First-principles data

According to GGA-PBE, Ti2CoCu (P4/mmm, #123) (+2% biaxial (100) strain at constant perpendicular cell length) has a net magnetization of 0.10 Bohr magnetons per atom. At the PBE0@PBE level, In2Hf2O7 (C2/m, #12) (under an applied pressure of 5 GPa) shows a calculated direct band gap of 4.904 eV. According to PET-OMAD-S (machine-learned potential), Cs2PbBrI5 (I4mm, #107) has an elastic stiffness coefficient c11 of 12.88 GPa, an elastic stiffness coefficient c12 of 14.43 GPa, an elastic stiffness coefficient c13 of 8.25 GPa, an elastic stiffness coefficient c33 of 13.79 GPa and an elastic stiffness coefficient c44 of 5.43 GPa. At the GGA-PBEsol level, rock-salt AgCl (Fm-3m) (+3% shear strain between [001] and [110]) shows a calculated direct band gap of 3.017 eV. In experiments on unstrained AgCl (Fm-3m), the smallest direct gap is 5.1 eV (roughly, at an unstated temperature, from the absorption edge). According to GGA-PBE, NbPtS4 (P2/m) (remark: doubtful: it includes the strain energy of another functional's geometry) has a heat of formation of -0.62 eV per atom. According to GGA-PBE, half-Heusler MgAuSn has a mean atomic volume of 23.0 Å³ per atom. Measurements on MgAuSn (F-43m) find a volume of 21.95 Å³/atom (diffraction). At the GGA-PBEsol level, CrVO4-type PVO4 (Cmcm) (no spin) shows a calculated bandgap energy of 0.00 eV. At the PET-OMat-S (machine-learned potential) level, ordered Sn0.125Ge0.125Si0.75 (P-42m, #111) (+2.25% [110] uniaxial strain) (remark: without LO-TO splitting) shows a highest optical phonon frequency at Γ of 460 1/cm. According to SevenNet-0 (machine-learned potential), KFe2As2 (I4/mmm, #139) (+0.5% [100] uniaxial strain) has a mean atomic volume of 20.0 Å³ per atom. According to GGA-PBEsol, MoPt2Si3 (Pmc21, #26) (-1.5% [001] uniaxial strain) has an a-axis length of 3.507 Å, a b of 9.156 Å, a c-axis lattice parameter of 5.381 Å, a volumetric mass density of 10.96 g/cm³, a nearest-neighbor distance averaged over all atoms of 2.428 Å and a shortest Mo nearest-neighbour distance of 2.516 Å. Measurements on MoPt2Si3 (Pmc21) find a = 3.484, b = 9.151, c = 5.482 Å (293 K, diffraction, on the paper's own axes). At the GGA-PBEsol level, SrNi2As2 (I4/mmm, #139) shows a D(E) averaged from about 0.2 eV below to about 0.2 eV above EF of 0.618 states/eV per atom. At the GGA-PBEsol level, La2PbHfO6 (R-3, #148) (under an applied pressure of 3 GPa) shows a CBM effective mass of 1.45 m_e. According to GGA-PBEsol, TaNbO5 (I4mm, #107) has a heat of formation of -2.66 eV per atom. At the PBE+D3(BJ) level, Mo2SSe3 (P-3m1) (P-3m1 order with 5% unlike pairs) shows a heat of formation of -0.76 eV per atom. At the rev-vdW-DF2 level, B6N5P (R32) shows a heat of formation of -0.87 eV per atom. At the GGA-PBE level, ordered Cd0.25Zn0.75Te (P3m1, #156) shows an a-axis length of 4.432 Å, a c-axis lattice parameter of 14.65 Å, a volumetric mass density of 5.456 g/cm³ and a nearest-neighbor distance averaged over all atoms of 2.699 Å. According to r2SCAN+D3(BJ), Sc3B5N8 (P3m1, #156) (fixed Al3B5N8 cell) has a nearest-neighbor distance averaged over all atoms of 1.739 Å and an average distance from the Sc site to the atoms in its nearest-neighbour shell of 2.092 Å. At the GGA-PBE level, an ultrathin sheet of bismuth triiodide (BiI3) shows a CBM effective mass of 0.52 m_e. At the GGA-PBEsol level, BaCaTi2O6 (Fm-3m, #225) shows an a-axis length of 7.839 Å, a volumetric mass density of 5.089 g/cm³ and a nearest-neighbor distance averaged over all atoms of 2.122 Å. According to r²SCAN, an ultrathin sheet of TiSTe (uniaxial strain εxx = +2%, x ∥ shortest lattice vector) (remark: doubtful) has a D(E) averaged from about 0.2 eV below to about 0.2 eV above EF of 0.250 states/eV per atom. According to r2SCAN+rVV10, ordered W0.75Mo0.25Te2 (P-6m2, #187) has a mean atomic volume of 25.7 Å³ per atom. At the PET-OMat-S (machine-learned potential) level, Sn5Si6 (C2/c, #15) (under an applied pressure of 8 GPa) shows a mean atomic volume of 20.0 Å³ per atom. According to r²SCAN, ordered Ga0.5Al0.5As (P3m1, #156) has a volumetric mass density of 4.486 g/cm³, a nearest-neighbor distance averaged over all atoms of 2.455 Å, an a-axis length of 4.012 Å, a c-axis lattice parameter of 19.64 Å and a mean distance d_avg of the 4 nearest atoms from the As site of 2.456 Å. According to r²SCAN, Zn2GeSiN4 (P21, #4) has a calculated bandgap energy of 3.31 eV. According to GGA-PBEsol, PtNi3Si4 (Cmmm, #65) has a volumetric mass density of 8.488 g/cm³, a nearest-neighbor distance averaged over all atoms of 2.454 Å, an a-axis length of 5.444 Å, a b of 10.79 Å, a c-axis lattice parameter of 3.222 Å and a mean distance d_avg of the 14 nearest atoms from the Si site of 2.666 Å. According to SevenNet-l3i5 (machine-learned potential), an ultrathin sheet of NbSnSe2Te2 (in-plane strain: +2.4%, biaxial) has an E_strain of 6.519 meV atom⁻¹ and an avg. in-plane σ2D (tension > 0) of 0.915 N/m. According to GGA-PBE, W2Ta (I4/mmm, #139) has a calculated bandgap energy of 0.00 eV. According to PBE0@PBE, α-quartz silica has a calculated bandgap energy of 8.29 eV. When it is measured, the band gap is 9.0 eV (quartz, approximate). At the GGA-PBE level, Ta3WC4 (P2/m, #10) shows a D(E) averaged from about 0.4 eV below to about 0.4 eV above EF of 0.336 states/eV per atom and an energy difference ΔE with respect to the C2/c ordered configuration of 1.536 meV atom⁻¹. At the HSE06 level, CrNbN2 (Fd-3m, #227) shows a net magnetization of 0.66 Bohr magnetons per atom. According to GFN1-xTB (tight binding), ordered Sn0.1Si0.9 (R3m, #160) has a mean atomic volume of 22.8 Å³ per atom. According to GGA-PBEsol, Ge2Si (P3m1, #156) (+2% [11-20] uniaxial strain) has a mean atomic volume of 22.2 Å³ per atom.